{"compound": "Cu2ZnHfS4", "space_group": "I-42m", "system": "+1.6% biaxial strain in the (001) plane, other dimensions held", "method": "HSE", "calculated minimum direct band gap [eV]": 2.360}
{"compound": "BiSbIn2O6", "space_group": "Pmn21, orthorhombic", "system": "+1% uniaxial strain along [001]", "method": "MS2", "calculated minimum direct band gap [eV]": 2.173}
{"compound": "Hf3Pt2SSe9", "space_group": "P3m1, trigonal", "system": "+1% uniaxial strain along [1-100], other dimensions held", "method": "RS-DDH+SOC", "calculated minimum direct band gap [eV]": 1.382}
{"compound": "Cs2Ag2ZrS3Se", "space_group": "P1, triclinic", "method": "HSE", "calculated minimum direct band gap [eV]": 3.488}
{"compound": "chalcopyrite zinc silicon phosphide", "space_group": "I-42d, tetragonal", "system": "at 5 GPa", "method": "WC", "calculated minimum direct band gap [eV]": 1.055, "expt.": "ZnSiP2 (I-42d) at ambient pressure: smallest direct gap 3.03 eV (80 K, thermoreflection)"}
{"compound": "MgCdO2", "space_group": "R-3m", "method": "HSE", "calculated minimum direct band gap [eV]": 3.418}
{"compound": "ordered Ga0.875Al0.125N", "space_group": "P3m1, trigonal", "method": "GGA-PBEsol", "calculated minimum direct band gap [eV]": 2.033}
{"compound": "Ba3PtO4", "space_group": "I4/mmm", "system": "+1% biaxial strain in the (001) plane", "method": "DD-r2SCANH", "calculated minimum direct band gap [eV]": 3.736}
{"compound": "Sr3S2Se", "space_group": "P-3m1, trigonal", "method": "GGA-PBEsol", "calculated minimum direct band gap [eV]": 2.615}
{"compound": "carbon dioxide (CO2)", "space_group": "P42/mnm, tetragonal", "system": "at 4 GPa", "method": "AK13", "calculated minimum direct band gap [eV]": 8.296}
{"compound": "MoSnO4", "space_group": "P213, cubic", "method": "HSE", "calculated minimum direct band gap [eV]": 4.303, "direction-averaged hole mass m_h (harmonic mean) [m_0]": 3.927}
{"compound": "LiSn2I5", "space_group": "C2, monoclinic", "system": "+1% uniaxial strain along [100]", "method": "GGA-PBEsol", "calculated minimum direct band gap [eV]": 1.289}
{"compound": "SrZnS2O8", "space_group": "P-3m1, trigonal", "method": "r2SCAN+rVV10", "calculated minimum direct band gap [eV]": 5.735}
{"compound": "2H-tungsten disulfide", "system": "+3.38% shear strain between [11-20] and [0001]", "method": "BEEF-vdW", "calculated minimum direct band gap [eV]": 1.775, "expt.": "WS2 (P63/mmc): smallest direct gap 1.97 eV (roughly, as the A exciton's energy, at an unstated temperature, by spectroscopic ellipsometry, on exfoliated multilayer flakes)"}
{"compound": "Mg2GeSiP4", "space_group": "I-4", "system": "on the lattice of Mg2SnSiP4", "method": "HSE", "calculated minimum direct band gap [eV]": 2.372}
{"compound": "Ca2SnGeSe4", "space_group": "P2/m, monoclinic", "system": "-0.75% biaxial strain in the (001) plane", "method": "HSE", "calculated minimum direct band gap [eV]": 1.529, "energy relative to the unstrained structure [meV/atom]": 0.804, "mean biaxial stress (tension positive) [GPa]": -0.667}
{"compound": "IGZO (InGaZnO4)", "space_group": "R3m, rhombohedral", "system": "+2% uniaxial strain along [0001], other dimensions held", "method": "HSE", "calculated minimum direct band gap [eV]": 2.873, "expt.": "unstrained InGaZnO4 (R-3m): band gap 3.27 eV (powder, optical gap)"}
{"compound": "NaMg2Cd2P3", "space_group": "R-3m, rhombohedral", "method": "HSE", "calculated minimum direct band gap [eV]": 1.379}
{"compound": "InGa2P2As", "space_group": "I-4m2, tetragonal", "system": "at 0.5 GPa", "method": "GW (G0W0@r2SCAN)", "calculated minimum direct band gap [eV]": 1.721}
{"compound": "InAl4P3Sb2", "space_group": "R3m, rhombohedral", "method": "SCAN", "calculated minimum direct band gap [eV]": 0.850}
{"compound": "Cu4ZrS4", "space_group": "I-42m, tetragonal", "method": "HSE", "calculated minimum direct band gap [eV]": 3.009}
{"compound": "In3Ga2As5", "space_group": "Imm2", "method": "HSE", "calculated minimum direct band gap [eV]": 0.630}
{"compound": "CaC4Se4", "space_group": "I41/amd, tetragonal", "method": "RS-DDH", "calculated minimum direct band gap [eV]": 1.897}
{"compound": "BaLaZnNbO6", "space_group": "P1, triclinic", "method": "HSE", "calculated minimum direct band gap [eV]": 4.961, "G_H [GPa]": 60.24, "VRH Young's modulus [GPa]": 158.4, "Hill-averaged Poisson ratio": 0.315, "polycrystalline longitudinal elastic wave velocity v_l [km s⁻¹]": 5.779, "polycrystalline transverse sound velocity [km s⁻¹]": 3.006}